Computed values

CuZnO2 (Pmmn); GGA-PBEsol; volume 9 Å³/atom
C6H8FNS2 (P4_1); rVV10; volume 10 Å³/atom
Cd2Ge2PAs3 (C2); r2SCAN meta-GGA; density ρ 5.289 g/cm3; ⟨dNN⟩ 2.451 Å; unit-cell edge length a 8.386 Å; b lattice parameter 11.17 Å; c lattice constant 8.387 Å; lattice parameter β (conventional cell) 90.40 deg
YGeTaO6 (P312), biaxially strained by -3% in the (0001) plane, cell otherwise fixed; mBJ (remark: doubtful); harmonic mean of the directional hole effective masses 2.529 m₀
VAg8 (I4/mmm), moments aligned ferromagnetically; BEEF-vdW; total magnetic moment per atom 0.4 μ_B/atom
alpha-NbO2 (I41/a); HSE06 hybrid DFT (remark: without LO-TO splitting); highest Γ-point phonon frequency 835 cm-1
HgCd2SSe2 (Cm); GGA-PBEsol; lowest zone-centre optic mode frequency (negative when imaginary) 28.62 cm-1
La2PdAs2 (P6_3/mmc), +1% isotropic strain within the (0001) plane; r2SCAN meta-GGA; unit-cell edge length a 4.443 Å; c lattice constant 15.02 Å; density ρ 6.907 g/cm3; ⟨dNN⟩ 2.898 Å; minimum distance from La to its nearest neighbors 3.120 Å; longest La bond length in the first coordination shell 3.240 Å
KErO2 (R-3m); vdW-DF2; total magnetic moment per atom 0.8 μ_B/atom
Hg4Se2STe (I-42m); PET-OMat-S (machine-learned potential); volume 31 Å³/atom
orthorhombic KCNS, +1% strain applied along the [100] axis; HSE06@PBE; calculated bandgap 5.2 eV
Na6H4ClF (C2/m); HSE06 hybrid DFT; calculated bandgap 4.9 eV
FePt2Ag (P4/mmm); GGA-PBEsol (remark: without LO-TO splitting); highest Γ-point phonon frequency 261 cm-1
RbH3Cu2S2O10 (C2/m); r2SCAN meta-GGA (remark: not the ground state); density ρ 3.691 g/cm3; ⟨dNN⟩ 1.477 Å; unit-cell edge length a 8.995 Å; b lattice parameter 6.286 Å; c lattice constant 7.837 Å; lattice parameter β (conventional cell) 116.8 deg; vs expt.: a = 9.005, b = 6.305, c = 7.802 Å (diffraction, on the paper's own axes)
SrCaCoMoO6 (P4/n); r2SCAN meta-GGA; volume 12 Å³/atom
Sr3Ag2Zn2Sb4 (P-3m1), +4.5% shear strain between [1-100] and [0001]; PET-OMAD-S (machine-learned potential); strain energy Es 2.941 meV/atom; tangential stress 0.737 GPa
AgScSe2 (P3m1), on the lattice of AgAlSe2; r2SCAN meta-GGA; CBM effective mass 0.62 m₀
CoNi7 (Fm-3m), -0.5% isotropic strain within the (001) plane; PBEsol+DMFT; largest lasting magnetic moment of any d shell in the paramagnetic regime 1.351 μ_B; highest instantaneous on-site magnetic moment of the d electrons 1.781 μ_B; quasiparticle mass enhancement 2.472
1:2 ordered perovskite barium magnesium tantalum oxide; TASK; CBM effective mass 0.78 m₀
ScF3 (Pm-3m), -1% uniaxial strain along [110]; HSE06 hybrid DFT; calculated minimum vertical band gap 9.292 eV
Nb3Mo2VC2N4 (Cm); MACE-MPA-0 (machine-learned potential) (remark: without LO-TO splitting); highest Γ-point phonon frequency 607 cm-1
MgBi2O4 (C2/m); DFT-LDA; CBM effective mass 0.68 m₀
CeIrAl4Ge2 (P4/mmm); PET-OMat-S (machine-learned potential); E_f -0.6 eV atom⁻¹
MoRh4 (I4/mmm); TM (remark: doubtful: it includes the strain energy of another functional's geometry); E_f -0.1 eV atom⁻¹
Ba2HfO4 (I4/mmm); GGA-PBEsol; E_f -3.3 eV atom⁻¹
Cs4IrS4 (C2/m), +3% [100] uniaxial strain, lateral dimensions fixed; r²SCAN+D3(BJ) (remark: not the ground state); total magnetic moment per atom 0.3 μ_B/atom
Sr3MnN3 (P6_3/m), biaxially strained by +1% in the (0001) plane, cell otherwise fixed; r2SCAN meta-GGA; total magnetic moment per atom 0.2 μ_B/atom
Mg5Zr4 (I4/mmm), +1% isotropic strain within the (110) plane; r²SCAN+D3(BJ); calculated bandgap 0.0 eV
Cr2TiTe2Se2 (Cm), -1.5% uniaxial strain along [100]; GGA-PBEsol; volume 21 Å³/atom
CuInBr4 (C2/m), -2.4% isotropic strain within the (100) plane; rev-vdW-DF2; volume 26 Å³/atom
thiourea (CH4N2S) (Pnma), -1.2% uniaxial strain along [001]; r²SCAN+D3(BJ) (remark: doubtful); harmonic mean of the directional hole effective masses 1.220 m₀
Ta4IrCd3 (Pmmm); GGA-PBEsol (remark: without LO-TO splitting); highest Γ-point phonon frequency 198 cm-1